Calculated properties

DFT-LDA predicts that tetragonal CdSc<sub>2</sub>Se<sub>4</sub> [P-42m] has a theoretical band gap of 1.73 eV.

HSE06@PBE gives HfSnO4 [Cmmm] a theoretical band gap of 4.20 eV.

GGA-PBE gives monoclinic ordered Hf<sub>0.5</sub>Zr<sub>0.5</sub>Se<sub>2</sub> [P2<sub>1</sub>/m] a theoretical band gap of 0.16 eV.

As measured, HInO2 (Pmn21) has an optical gap of 3.7 eV (at an unstated temperature, by diffuse reflectance, on a powder). HSE06@PBE gives the (100) face of orthorhombic HInO<sub>2</sub> [Pmn2<sub>1</sub>] (6.6 Å slab) a theoretical band gap of 3.33 eV.

HSE06@PBE gives the (010) face of orthorhombic GaAl<sub>2</sub>P<sub>2</sub>As [Imm2] (11.7 Å slab) a theoretical band gap of 1.68 eV.

GGA-PBEsol gives tetragonal ordered Cd<sub>0.5</sub>Zn<sub>0.5</sub>Te [P-4m2] a theoretical band gap of 0.86 eV.

HSEsol gives the (111) face of cubic potassium sulfide [Fm-3m] (12.9 Å slab) a theoretical band gap of 2.91 eV.

GGA-PBE gives tetragonal ordered Ga<sub>0.4</sub>Al<sub>0.6</sub>As [I-4m2] a theoretical band gap of 0.99 eV.

DFT-LDA gives the (010) face of monoclinic In<sub>5</sub>GaAs<sub>6</sub> [Cm] (6.5 Å slab) a theoretical band gap of 0.59 eV.

In the lab, bulk ZnTe (zinc blende, F-43m) shows a band gap of 2.25 eV. GLLB-SC predicts that the (110) face of zinc-blende ZnTe (4.4 Å slab) has a theoretical band gap of 3.57 eV.

HSEsol gives a (001) film of scandium nitride (t ≈ 9 Å, outermost Sc atoms replaced with Y) a theoretical band gap of 1.00 eV.

HSE gives the (100) face of orthorhombic Mg<sub>6</sub>SiSnGe [Imm2] (9.2 Å slab) a theoretical band gap of 0.88 eV.

GGA-PBEsol predicts that the (110) face of orthorhombic SnPtTe<sub>4</sub> [Imma] (8.5 Å slab) has a theoretical band gap of 0.00 eV.

As measured, bulk Fe (phase not stated) has a band gap of 0 eV (a metal, no gap). GGA-PBEsol predicts that the (11-20) surface of hcp Fe [P63/mmc] (7.3 Å film) (remark: doubtful) has a theoretical band gap of 0.00 eV.

Experimentally, RuGe0.5Si0.5 (alloy, P213) has a band gap of 0.2 eV (electrical transport). AM05 gives monoclinic ordered RuGe<sub>0.5</sub>Si<sub>0.5</sub> [P2<sub>1</sub>] (remark: doubtful: the gap is so narrow that the bands may be crossed or inverted) a theoretical band gap of 0.13 eV.

HSE06@PBE predicts that the (100) face of tetragonal PbZnPF [P4/nmm] (5.9 Å slab) has a theoretical band gap of 1.37 eV.